DFT results

When rhombohedral Ga3AlBP5 [R3m] is calculated with r²SCAN, the unit-cell edge length a is 3.740 Å, the c is 46.17 Å, the mass per unit volume is 3.579 g cm⁻³ and the average distance from each atom to its closest neighbor is 2.243 Å.
We ran PBEsol on hexagonal Hf3CN2 [P-62m] (remark: without LO-TO splitting) and found that its highest Γ-point phonon frequency is 545 cm⁻¹.
We ran PBEsol on orthorhombic W10CuAg [Immm] and found that its density of states within about 0.4 eV of the Fermi energy is 0.859 states/eV per atom, its arithmetic mean of the Voigt and Reuss shear moduli is 70.03 GPa, its Young's modulus (Voigt–Reuss–Hill average) is 194.0 GPa, its highest Γ-point phonon frequency of the simulation cell is 207.6 cm⁻¹, its energy relative to the composition-weighted average of W5Ag and W5Cu in their Cmmm forms is -0.089 meV/atom and its Poisson's ratio (Hill) is 0.385.
We ran r²SCAN on monoclinic YBS3 [C2/m] (+2.25% biaxial strain in the (001) plane, other dimensions held) and found that its strain energy is 10.70 meV/atom and its average in-plane stress (tensile positive) is 3.999 GPa.
We ran PBEsol on millerite (NiS) [R3m] and found that its average volume per atom is 13.2 Å3/atom. When it is measured, the volume is 13.96 Å³/atom (diffraction).
We ran r2SCANh on rhombohedral ScBiS3 [R3c] (+1.6% uniaxial strain along [1-100], other dimensions held) and found that its calculated E_g^dir is 2.523 eV, its strain energy is 1.845 meV/atom and its stress along the uniaxial loading direction (positive for tension) is 1.486 GPa.
We ran PBEsol on orthorhombic Mn5Hg2S6Se [Imm2] (remark: not the ground state) and found that its magnetization M is 1.73 Bohr magnetons per atom.
We ran r²SCAN on triclinic Cd2Zn4SeS5 [P1] (+2% uniaxial strain along [001]) and found that its static k value is 9.2.
We ran r2SCAN+D3(BJ) on trigonal Se [P3121] (+4.5% biaxial strain in the (0001) plane, other dimensions held) and found that its strain energy is 7.331 meV/atom and its average in-plane stress (tensile positive) is 0.910 GPa.
When rhombohedral HgGa4P4Se [R3m] is calculated with PBEsol, the ΔE_f is -0.34 eV per atom.
We ran BEEF-vdW on PtCoO2 [R-3m] and found that its density of states within about 0.2 eV of the Fermi energy is 0.224 states/eV per atom and its average Fermi velocity is 4.830 10⁵ m/s.
When tetragonal InBN2 [P-4m2] (-1.5% uniaxial strain along [001]) is calculated with mBEEF, the average volume per atom is 9.9 Å3/atom.